First-principles data

Hf2CuGe4(171) in Cmcm by r2SCAN+rVV10 -> work function 4.55 eV
double perovskite Ca2ScSbO6 by r²SCAN -> average sound velocity v_m 5.00 km s⁻¹, max. P-wave velocity V_P over all directions 8.05 km s⁻¹, slowest speed of sound in any crystal direction 4.21 km s⁻¹, polycrystalline acoustic impedance 36.8 MRayl, minimum lattice thermal conductivity at 300 K (Cahill model) 1.36 W/m·K
Ca2InSbN4 in Pmn21, (230) surface by r²SCAN -> surface energy σ 0.83 J/m2
Al5S8 in F-43m by r2SCAN+rVV10 -> ΔE_f -1.14 eV atom⁻¹
chalcopyrite CdGeAs2 in I-42d by HSE06+D3 -> theoretical VBM–CBM gap 0.70 eV [measured: band gap 0.57 eV]
In2MoO6 in P321 by DD-r2SCANH with spin-orbit coupling -> theoretical VBM–CBM gap 3.81 eV
Zr3RhN in Cmcm by r²SCAN -> lowest principal value of ρ_e-ph at 300 K from r2SCAN with any correction for spin-orbit interaction 31.48 μΩ-cm
Sr3AlAs3 in Cmce by r²SCAN -> theoretical smallest valence-to-conduction band separation at the same k-point 1.32 eV
KBa2Nb3O9 in P-3m1 by r²SCAN -> theoretical VBM–CBM gap 0.00 eV
Ca3IrO6 in R-3 by r²SCAN -> V/N 13.8 Å³ per atom
ScGe2(010) in Cmcm by r²SCAN -> surface energy σ 1.10 J/m2
spinel ZnCo2S4(110), nonmagnetic calculation by r²SCAN (remark: may be polar) -> surface energy σ 1.09 J/m2
orthorhombic PdS2 in Pbca by QSGW -> theoretical VBM–CBM gap 1.03 eV [measured: band gap 0.7 eV]
AlTi2O5(20-3) in C2/m by r²SCAN -> work function 3.61 eV
Ba6YMn(BO3)6 in P-1 by r2SCAN+U (remark: the magnetic order is undecided) -> net magnetic moment μ 0.12 μ_B/atom
O'-form P2O5 by r2SCAN+rVV10 -> highest zone-centre vibrational wavenumber excluding the longitudinal-optical (LO) shift 1403 1/cm, Raman scattering efficiency of the strongest peak in the 120–400 cm⁻¹ range 16.6 10⁻⁹ per cm and steradian, area of the most intense Raman band in the 120–400 cm⁻¹ range as a percentage of the full-spectrum area 8 %, total Raman scattering efficiency in the 120–400 cm⁻¹ range (excluding LO modes) 62.5 10⁻⁹ per cm and steradian